Calculated properties

| Compound | Space group | System | Theory | Remark | Result | lab value |
|---|---|---|---|---|---|---|
| Nb2ZrTiO8 | I4/mmm | - | GGA-PBE | - | net magnetic moment μ 0.04 μ_B/atom | - |
| iron (Fe) | Fm-3m | - | DFT-LDA | doubtful | volume 9.7 A^3/atom | volume = 11.58 Å³/atom (diffraction) |
| WSSe | P-3m1 | two-dimensional structure, 3-layer | LDA (VWN) | - | computed lowest direct bandgap 1.718 eV | WSSe (alloy, P63/mmc): optical gap = 1.77 eV (1 layer, micro-photoluminescence peak) |
| SrCaSn | Pnma | - | GGA-PBEsol | - | formation energy from the elements -0.72 eV atom⁻¹ | - |
| NbV2Si6 | C222 | (001) face, film thickness 6.4 Å | GGA-PBE | - | surface formation energy 2.17 J m-2 | - |
| C | Fd-3m | neutral Li interstitial, 32-atom cell | GGA-PBE | - | computed largest energy gap near the Fermi level 4.028 eV; computed HOMO-LUMO gap 0.000 eV | undoped C (diamond, Fd-3m): band gap = 5.5 eV (298 K) |
| AgCo3 | Pm-3m | (111) face, film thickness 6.4 Å | GGA-PBE | - | average DOS within approximately ±0.2 eV of the Fermi level 0.945 states/eV per atom; near-E_F spin polarization -75.84 %; largest local spin magnetic moment μ_spin 1.841 μ_B | - |
| ordered GaAs0.8Sb0.2 | Cm | - | GGA-PBEsol | - | closest atom–atom distance 2.446 Å | - |
| WSiC2 | P63mc | neutral W vacancy, 32-atom cell, from the pure elements | RPBE | doubtful: it includes the strain energy of another functional's geometry | defect formation enthalpy ΔH_f 1.93 eV | - |
| tetragonal rutile tin dioxide | - | neutral V_Sn, 24 atoms per supercell | GGA-PBE | - | total spin moment m_s of the cell 4 μ_B; largest local spin magnetic moment μ_spin 0.559 μ_B | - |
| Zr2CN | P4/mmm | S_N, substituted fraction x = 1/8 | GGA-PBE | - | substitutional energy 1.66 eV | - |
| SnSi5 | Imm2 | (010) face, film thickness: 11.9 Å, termination: H | r2SCAN meta-GGA | - | conduction band minimum below the vacuum level 3.58 eV | - |
| SrAgNiAs2 | I-4m2 | (100) face, film thickness 4.3 Å | GGA-PBEsol | - | surface formation energy 0.74 J m-2 | - |
| Cu2NiSn | Cmcm | (001) surface, 4.3 Å film | RPBE | doubtful: it includes the strain energy of another functional's geometry | surface formation energy 0.76 J m-2 | - |
| ZrTe5 | Cmcm | - | rev-vdW-DF2 | - | volume 33.5 A^3/atom | - |
| ordered Sn1.5Si3.5C | Cm | - | GGA-PBEsol | - | average DOS within approximately ±0.4 eV of the Fermi level 0.245 states/eV per atom | - |
| NbZrN2 | P-6m2 | (11-20) face, film thickness 9.1 Å | GGA-PBEsol | - | workfunction 3.84 eV | - |
| galena (lead sulfide) | Fm-3m | (110) face, film thickness 12.5 Å | HSE06 hybrid DFT | - | IP 4.90 eV | PbS (Fm-3m): ionisation energy = 5 eV (photoemission threshold) |
| LaScSb2O6 | R3m | - | GGA-PBE | - | formation energy from the elements -2.36 eV atom⁻¹ | - |
| In3P2Sb | P3m1 | (11-20) face, film thickness 4.3 Å | HSE06 hybrid DFT | - | computed energy gap 2.22 eV | - |
| TiNbC | P3m1 | (11-20) surface, 4.6 Å film | PET-OMAD-S (machine-learned potential) | - | surface formation energy 2.91 J m-2 | - |
| Ti2CN | P4/mmm | (110) face, film thickness 4.2 Å | DFT-LDA | doubtful: it includes the strain energy of another functional's geometry | surface formation energy 2.11 J m-2 | - |
| rock-salt NbC | Fm-3m | - | DFT-LDA | - | average DOS within approximately ±0.4 eV of the Fermi level 0.347 states/eV per atom | - |
| zirconium nitride fluoride (ZrNF) | P21/c | (001) face, film thickness 10.6 Å | HSE06@PBE | - | IP 3.68 eV | - |
| Ti2GeO6 | C2 | - | MACE-MPA-0 (machine-learned potential) | - | transverse sound velocity v_t of the polycrystalline aggregate 2.519 km s⁻¹; Debye temperature derived from elastic moduli 313.5 K | - |
| SnGeSSe | R3m | (11-20) surface, 8.0 Å film | r2SCAN meta-GGA | - | surface formation energy 0.19 J m-2 | - |
| PbBr2 | R-3m | sheet, 2 layers | DFT-LDA | - | conduction band minimum below the vacuum level 4.70 eV | - |
| MoSSe | Cm | two-dimensional structure, 2-layer | PBE+D3(BJ) | - | avg. NN distance r_NN 2.440 Å; thickness d from the bottommost to the topmost atom 9.639 Å; average interlayer spacing 6.214 Å | - |
| CuAg3I4 | P-43m | - | GFN1-xTB (tight binding) | - | longitudinal wave velocity of the polycrystalline aggregate 3.312 km s⁻¹; transverse sound velocity v_t of the polycrystalline aggregate 1.412 km s⁻¹; Debye temperature derived from elastic moduli 146.3 K | - |
| MgZn3O4 | Pm | - | GGA-PBEsol | - | lattice parameter along the a axis 5.193 Å; lattice parameter b 3.256 Å; cell length c 5.609 Å | - |
| antifluorite K2PtCl6 | Fm-3m | - | BLYP | - | computed energy gap 1.74 eV | - |
| HfSTe | P3m1 | two-dimensional structure, 1 layer thick | GGA-PBE | doubtful | workfunction 4.81 eV | - |